First-principles data

## MoSeTe, sheet, -3% uniaxial strain along a shortest lattice vector
PET-OMAD-S (machine-learned potential) results
wavenumber of the lowest-lying optical phonon at the Brillouin zone centre (negative if imaginary): 134.5 cm-1

## GeSi5N8 (Pm)
GFN1-xTB (tight binding) results
average electron effective mass: 0.88 mₑ

## Bi2InScO6 (R3, #146), under +2.25% shear between [0001] and [11-20]
LDA results
reciprocal of the direction-averaged inverse hole effective mass: 3.412 mₑ

## ordered In0.25Ga0.75S (P3m1, #156), (0001) in-plane biaxial strain of +2%
r²SCAN+rVV10 results
average volume per atom: 23.3 Å³/atom

## Ag (Fm-3m, #225)
r²SCAN+D3(BJ) results
K_0: 115 GPa
measured: bulk modulus = 100 GPa (fcc, commercial purity)

## double perovskite Cs2AgInBr6 (Fm-3m)
AM05 results
remark: doubtful: the gap is so narrow that the bands may be crossed or inverted
theoretical VBM–CBM gap: 0.10 eV
measured: optical gap = 2.36 eV (powder, diffuse reflectance)

## tetragonal PbTiO3 (P4mm), +3% uniaxial strain along [001], other dimensions held
PBE results
remark: doubtful: it relaxed to a cell whose proportions differ from the given one's by over 8%
average electron effective mass: 1.02 mₑ

## orthorhombic ZnGeN2 (Pna21), -1.5% biaxial strain in the (001) plane
revPBE results
average electron effective mass: 0.19 mₑ

## PdPt3GeSi3 (Pm, #6), (001) in-plane biaxial strain of -0.8%
RPBE results
electronic DOS in a window of about ±0.2 eV centered on the Fermi energy: 0.275 states/eV per atom

## MnVC2 (Amm2)
PW91 results
remark: doubtful: it includes the strain energy of another functional's geometry
formation energy from the elements: 0.22 eV per atom

## Zn7Li (P-6m2, #187)
MACE-MPA-0 (machine-learned potential) results
formation energy from the elements: -0.04 eV per atom

## TiTe2, sheet
WC results
WF: 4.90 eV